* ZrTa3Si4 (Pmm2), at 3 GPa: RPBE (remark: doubtful: the cell's symmetry or starting geometry may have kept it from a lower structure) near-Fermi-level density of states (DOS, window half-width ≈ 0.2 eV) 0.432 states/eV per atom
* trigonal GeSi3 (P3m1, no. 156), under biaxial strain of -2.4% in the (0001) plane: DFT (PBE) electron effective mass 0.27 m_e
* tetragonal VRh2Sn (I4/mmm, no. 139), +1% biaxial strain in (001), no Poisson relaxation: r2SCAN meta-GGA near-Fermi-level density of states (DOS, window half-width ≈ 0.2 eV) 0.684 states/eV per atom, mean carrier speed at the Fermi energy 3.147 10⁵ m/s, spin polarisation near the Fermi level 59.41 %, maximum site-projected spin moment 1.774 μB, energy relative to the unstrained structure 3.553 meV/atom, ⟨σ_∥⟩ (tension positive) 3.798 GPa
* tetragonal MgCu2HfTe4 (I-4, no. 82): DFT (PBEsol) (remark: doubtful) harmonic average of the effective mass of holes over crystal directions 0.666 m_e
* cubic CoGe: PW91 calculated band-gap energy 0.0 eV; vs observed: band gap = 0 eV (metallic, no gap)
* α-MnTe (P63/mmc): AM05 (remark: doubtful) near-Fermi-level density of states (DOS, window half-width ≈ 0.2 eV) 0.180 states/eV per atom
* trigonal Mo5Se6Te4 (P3m1, no. 156): rev-vdW-DF2 E_f -0.3 eV atom⁻¹
* Mg6WTeO12 (R-3): SevenNet-l3i5 (machine-learned potential) V/N 11 A^3/atom